## Co-Pt-Bi compound CoPt<sub>3</sub>Bi<sub>8</sub> (space group P2/m, monoclinic)
r²SCAN+rVV10 results
incompressibility: 93 GPa

## Pb<sub>2</sub>TeBr<sub>2</sub> (space group P-3m1, trigonal)
HSEsol results
calculated energy band gap: 2.18 eV

## CsMgI<sub>3</sub> (cesium magnesium iodide) (space group P6<sub>3</sub>/mmc, hexagonal)
r²SCAN+rVV10 results
formation energy from the elements: -1.48 eV atom⁻¹

## CoBe4 (space group I4/m), (210) surface, no spin
r²SCAN results
vacuum work function: 4.66 eV

## Th-Au compound Th<sub>3</sub>Au (space group Cmcm, orthorhombic)
r²SCAN+rVV10 results
mass density: 12.68 g/cc
formation energy with respect to competing phases: 18 meV/atom
cohesive energy per atom: 6.03 eV atom⁻¹
total DOS at the Fermi energy: 1.01 per eV per atom

## Sb<sub>2</sub>SiO<sub>5</sub> (space group C2/c, monoclinic)
HSE06 results
HSE06 BTE lattice thermal conductivity κ<sub>L</sub> in the best-conducting direction at 300 K: 4.73 W/(m·K)

## Be<sub>2</sub>Sn<sub>2</sub>AsP<sub>3</sub> (space group C2, monoclinic), (110)-oriented surface
r²SCAN+rVV10 results
remark: may be polar
surface energy: 1.17 J/m²

## Ca<sub>3</sub>UO<sub>6</sub> (calcium uranium oxide) (space group R-3, rhombohedral), (01-12)-oriented surface
r²SCAN results
E<sub>vac</sub> − E<sub>VBM</sub>: 4.63 eV

## chalcopyrite CuAlS<sub>2</sub>
a model fitted to full electron-phonon transport (PBEsol, on bands fitted to HSE06's, with spin-orbit coupling) results
maximum p-type power factor (direction-averaged, from a model fitted to full matrix elements): 9.5 μW/(cm K²)

## Lu3CuO6 (space group P-1)
strained cells' levels (r²SCAN, without spin-orbit coupling) results
hole deformation potential: 3.0 eV

## Al8GeO14 (space group Pmc21), (001) surface
r²SCAN results
remark: may be polar
surface energy: 1.35 J/m²

## SnTa<sub>2</sub>Se<sub>4</sub> (tin tantalum selenide) (space group Imm2, orthorhombic)
r²SCAN+rVV10 results
ω<sub>p</sub> (E ∥ a): 2.87 eV
ω<sub>p</sub> (E ∥ b): 1.11 eV
ω<sub>p</sub>,c: 1.81 eV
highest Drude plasma frequency along any direction: 2.87 eV

## Tl<sub>4</sub>As<sub>2</sub>S<sub>5</sub> (space group Cm, monoclinic)
HSE06+D3 results
calculated E<sub>g</sub> (direct): 1.82 eV
bandgap calculated with spin–orbit coupling (SOC): 1.18 eV
mass density: 6.58 g/cc
formation energy with respect to competing phases: 43 meV/atom

## antiperovskite Ti<sub>3</sub>InC
r²SCAN results
incompressibility: 157 GPa

## Fe-Ni compound Fe<sub>2</sub>Ni<sub>3</sub> (space group C2/m, monoclinic)
r²SCAN results
degree of cancellation of the positive thermal expansivity contribution by negative-γ phonon modes at T = 300 K (r2SCAN meta-GGA): 0.00 %
orientationally averaged coefficient of linear thermal expansion α<sub>L</sub> at 300 K from fully quasiharmonic r²SCAN calculations: 12.6 ×10⁻⁶ K⁻¹

## GdHfB<sub>4</sub> (gadolinium hafnium boride) (space group P6/mmm, hexagonal), (10-12)-oriented surface
r²SCAN results
vacuum work function: 3.49 eV

## perovskite SrIrO<sub>3</sub>
Meep, on r²SCAN results
WGP extinction ratio at 365 nm: 9.4 dB
WGP transmittance at 365 nm: 62 %

## Ba<sub>2</sub>InO<sub>3</sub>F (space group P4/nmm, tetragonal)
r²SCAN results
net magnetic moment μ: 0.00 μ_B/atom

## Bi<sub>3</sub>InSe<sub>6</sub> (bismuth indium selenide) (space group R3m, rhombohedral), element: Bi
r²SCAN, initial state alone results
average bismuth 4f7/2 XPS binding energy (initial-state estimate): 157.42 eV
range of initial-state Bi 4f7/2 binding energies across sites: 0.12 eV

## Ba-Ca-Ag compound BaCaAg<sub>3</sub> (space group Cmcm, orthorhombic)
r²SCAN results
mass density: 5.83 g/cc
formation energy with respect to competing phases: 17 meV/atom
cohesive energy per atom: 2.83 eV atom⁻¹
total DOS at the Fermi energy: 0.48 per eV per atom

## Ca<sub>3</sub>FeRhO<sub>6</sub> (calcium iron rhodium oxide) (space group R-3c, rhombohedral)
r²SCAN results
mean atomic volume: 11.8 Å^3/atom
measured: volume = 11.94 Å³/atom (diffraction)

## BiCuPdSe3 (space group P212121)
HSE06 results
calculated E<sub>g</sub> (direct): 1.06 eV

## LaMgCu (space group P-62m)
PBEsol with the coupling to phonons results
γ: 12.30 mJ/(mol K²)

## SrAgIn4 (space group Cmcm)
r²SCAN results
formation energy from the elements: -0.35 eV atom⁻¹